Simulation summary

r2SCAN meta-GGA predicts that SrAg4In (space group No. 216) (in the SrPt4In lattice) has a mean distance to the nearest neighbour of 2.866 Å and a mean distance from the Ag site to its 6 nearest neighbours of 2.717 Å.

MS2 predicts that alpha-quartz SiO2 (space group No. 154) (at 4 gigapascals) has a calculated smallest direct gap of 6.838 eV. Experiment gives SiO2 (P42/mnm) at ambient pressure an optical gap of 8.75 eV (single crystal, 290 K, optical absorption threshold).

r2SCAN+D3(BJ)-ATM gives MgSc2GeO6 (space group No. 146) a mean electron mass of 0.96 electron masses.

r2SCAN meta-GGA gives CdGaSbTe (space group No. 160) ((0001)-plane biaxial strain: +2.25%, cell clamped out of plane) a lowest optical phonon at the zone centre (negative if imaginary) of 37.71 cm⁻¹.